orthorhombic TaNb2N3 (Cmcm, no. 63), ordered, space group Cmcm, 44% unlike pairs | MACE-MPA-0 (machine-learned potential) | volume 11 Å³ per atom
NbAlN2 (P-3m1) | r²SCAN | volume 10 Å³ per atom
monoclinic Hf3ZrS8 (P2/m, no. 10) | SevenNet-l3i5+D3(BJ) (machine-learned potential) | volume 22 Å³ per atom
tetragonal Sr2PVO6 (P4/mmm, no. 123) | GGA-PBEsol | volume 11 Å³ per atom
orthorhombic Sc3InN4 (Cmmm, no. 65), +2% uniaxial deformation along [001] | SevenNet-0 (machine-learned potential) | volume 12 Å³ per atom
orthorhombic ScHS2 (Cmc2_1, no. 36), +1.5% biaxial strain parallel to (010) | PBE+D3(BJ) | volume 19 Å³ per atom
tetragonal Hf3ZrO8 (P-4m2, no. 115), -0.5% biaxial strain parallel to (100) | PET-MAD-S 1.6 (machine-learned potential) | volume 11 Å³ per atom
rhombohedral SnSSe (R3m, no. 160), -0.8% uniaxial deformation along [1-100] | GGA-PBE | volume 27 Å³ per atom
monoclinic Sn2S3Se (Cm, no. 8), +2.4% biaxial strain parallel to (100) | PBE+D3(BJ) | volume 24 Å³ per atom
orthorhombic strontium stannate (Pnma, no. 62) | rigid-ion Morse (force field) | volume 13 Å³ per atom; vs experiment: volume = 13.07 Å³/atom (diffraction)
V3MoO6 (R3), +1.6% biaxial strain in the (0001) plane | r²SCAN (remark: doubtful) | volume 10 Å³ per atom
HfGeN2 (P4/mmm) | GGA-PBEsol | volume 11 Å³ per atom
monoclinic ScNbS4 (P2/m, no. 10), +1.5% biaxial strain parallel to (100) | rev-vdW-DF2 | volume 21 Å³ per atom
CaF2-type nickel disilicide | SCAN | volume 13 Å³ per atom; vs experiment: volume = 13.17 Å³/atom (diffraction)
M'-yttrium tantalate, initial space group P2/c | GGA-PBEsol | volume 12 Å³ per atom; vs experiment: volume = 12.25 Å³/atom (diffraction)
rhombohedral PbZnSiS4 (R3m, no. 160), -1% biaxial strain parallel to (0001) | PBE+D3(BJ) | volume 22 Å³ per atom